Within r2SCAN, RbCu4Te3 (P4/mmm) is found to have a calculated band gap of 0.0 eV.
WMoSSe3 (P3m1) (-2% biaxial strain in the (0001) plane) was studied in GFN1-xTB (tight binding), where its volume equals 18 Å³ per atom.
Ba$_2$OI$_2$ (Cmmm) was studied in PBE, where its volume equals 36 Å³ per atom.
Measurements on unstrained WS2 (P63/mmc) find a highest zone-centre phonon of 438.3 cm⁻¹ (powder, 300 K, infrared reflectance). 2H-WS$_2$ (P6$_3$/mmc) (ε_[11$\bar{2}$0] = -2.25%, uniaxial) was studied in rVV10 (remark: without LO-TO splitting), where its highest zone-center phonon equals 422 cm⁻¹.
GaAl$_2$N$_3$ (Cm) (biaxial ε$_∥$ = -0.5%, (001) plane) was studied in MACE-MPA-0 (machine-learned potential), where its volume equals 11 Å³ per atom.
ordered Cd$_{0.8}$Hg$_{0.2}$S (Imm2) (biaxial ε$_∥$ = +1%, (001) plane) was studied in HSE06+D3(BJ), where its calculated band gap equals 1.7 eV.
Within rigid-ion Morse (force field), Zn$_2$SnGeO$_6$ (R3) is found to have a volume of 10 Å³ per atom.
Experiment gives SiC (β (cubic, 3C), F-43m) at ambient pressure a band gap of 2.3 eV. Within revPBE, 3C-SiC (F$\bar{4}$3m) (at a pressure of 10 GPa) is found to have a calculated band gap of 1.3 eV.
tetragonal GaInAl2N4 (P4/mmm) (at 8 GPa) was studied in PBEsol, where its electron effective mass equals 0.27 electron masses.
VNbCN (P4/mmm) (biaxial ε$_∥$ = -2.4%, (001) plane) was studied in RPBE, where its density of states within about 0.2 eV of the Fermi level equals 0.484 states/eV per atom and its mean Fermi velocity equals 5.711 10⁵ m/s.
Within GFN1-xTB (tight binding), W$_3$ZrS$_4$Se$_4$ (P3m1) is found to have a volume of 19 Å³ per atom.
ordered Si$_{0.1}$Ge$_{0.9}$ (Imm2) (biaxial ε$_∥$ = -1.5%, (100) plane) was studied in RPBE, where its calculated smallest direct gap equals 0.574 eV.
Within PBE+D3(BJ), Mo2S3Se (P-3m1) (+3% shear strain between [1-100] and [11-20]) (remark: doubtful) is found to have an electron effective mass of 0.71 electron masses.
ReVS4 (P-3m1) was studied in PBE+D3(BJ), where its magnetic moment equals 0.1 μB per atom.
Within PBEsol, FeCoB$_2$ (Pmn2$_1$) (biaxial ε$_∥$ = -1.5%, (010) plane) is found to have a lattice constant a of 2.941 Å, a lattice constant b of 5.314 Å, a lattice constant c of 3.865 Å, a density of 7.500 g/cm³, a mean distance to the nearest neighbour of 1.934 Å and a shortest distance from Co to its first shell of neighbours of 2.059 Å.
Within PET-MAD-S 1.6 (machine-learned potential), HfTa3Si4 (Pmm2) (remark: doubtful: it relaxed to a cell whose proportions differ from the given one's by over 8%) is found to have a formation energy of -0.3 eV per atom.